Calculated properties

According to LAK, GaAl2Sb3(010) surface (Imm2, #44) (13.1 Å film) has a theoretical band gap of 0.95 eV. According to DFT-LDA, CsK4(010) surface (C2/m, #12) (7.4 Å film) has a mean distance to the nearest neighbour of 4.350 Å, a distance between the film's outermost nuclei of 5.259 Å and a shortest distance between two atoms of 4.251 Å. At the DFT (PBE) level, rock-salt SnSe(001) surface (Fm-3m, #225) (11.9 Å film) shows an ionization energy of 4.32 eV. Experiment gives SnSe (orthorhombic (GeS-type, Pnma)) an ionisation energy of 4.92 eV ((100) face, XPS secondary cut-off). According to DFT (PBE), the (11-20) surface of BaMg2P2 (P-3m1) (8.8 Å film) has an ionization energy of 4.04 eV. At the PET-OMAD-S (machine-learned potential) level, HfZrN2 (P-6m2) shows a volume of 11.5 Å³ per atom. According to rev-vdW-DF2, the (11-20) surface of TiCuAl (P3m1) (4.2 Å film) has a work function of 4.25 eV. According to DFT (PBEsol), the (100) surface of alpha-MgH2 (P42/mnm) (15.6 Å film) has a surface energy of 0.65 J/m². According to r2SCAN meta-GGA, Cu3Au-type Pd3Pb (remark: doubtful) has a density of states within about 0.4 eV of the Fermi level of 0.228 states/eV per atom. According to r2SCAN+D4, corundum-type In2O3 (R-3c) (remark: doubtful: it includes the strain energy of another functional's geometry) has a formation energy of -1.87 eV per atom. Experiment gives it a formation enthalpy of -925.92 kJ/mol (α, 298 K). According to PW91, a substitutional Hf impurity at the Zr site in ZrTaC2 (R-3m, #166) (1 in 7) has a density of states within about 0.4 eV of the Fermi level of 0.282 states/eV per atom. According to vdW-DF-cx, InGa2P3 (P3m1, #156) has a theoretical widest gap near the Fermi level of 1.050 eV and a theoretical gap between filled and empty levels of 1.050 eV. According to DFT (PBE), Na2AgSn(10-10) surface (P63/mmc, #194) (12.6 Å film) has a surface energy of 0.51 J/m². At the GFN1-xTB (tight binding) level, TaNbW2Se8 (Pmm2) shows a density of states within about 0.4 eV of the Fermi level of 0.473 states/eV per atom. At the DFT (PBE) level, rock-salt YO(001) surface (14.5 Å film) shows a work function of 3.08 eV. According to DFT (PBEsol), L12 LaSn3(111) surface (Pm-3m, #221) (5.5 Å film) has a surface energy of 0.68 J/m². At the DFT (PBEsol) level, a neutral Ir-on-Si antisite (5-fold site) in LaIrSi3 (I4mm, #107) (25-atom cell, from the pure elements) shows a formation energy of -0.06 eV.